Computed values

| crystal | symmetry | system | theory | remark | result | expt. |
|---|---|---|---|---|---|---|
| beta1-Cu3Al | - | (111)-plane biaxial strain: +2%, cell clamped out of plane | DFT (LDA) | - | lowest optical phonon at the zone centre (negative if imaginary) 168.3 cm⁻¹ | - |
| PdGe (palladium monogermanide) | P4/nmm, #129 | - | r²SCAN+rVV10 | - | calculated band gap 0.00 eV | - |
| Mg2SCl2 | R-3m, #166 | - | DFT (LDA) | without LO-TO splitting | highest zone-center phonon 398 cm-1 | - |
| CdIn2GeSbAs3 | Cm, #8 | - | OFR2 | - | volume 28.0 Å³/atom | - |
| calcium metagermanate perovskite | Pnma, #62 | (100) in-plane biaxial strain of -2.25% | G0W0+BSE | - | refractive index at 589 nm with excitons 1.933 | - |
| ZnO (zinc monoxide) | I4/m, #87 | - | DFT-r2SCAN | - | volume 14.0 Å³/atom | ZnO (P63mc): volume = 11.80 Å³/atom (diffraction) |
| Ba2HFI2 | P-4m2, #115 | - | DFT-PBEsol | - | static dielectric constant 9.7 | - |
| CaHgIn2F10 | P-1, #2 | - | DFT-HSE06 | doubtful | hole mass (harmonic mean over directions) 4.079 m_e | - |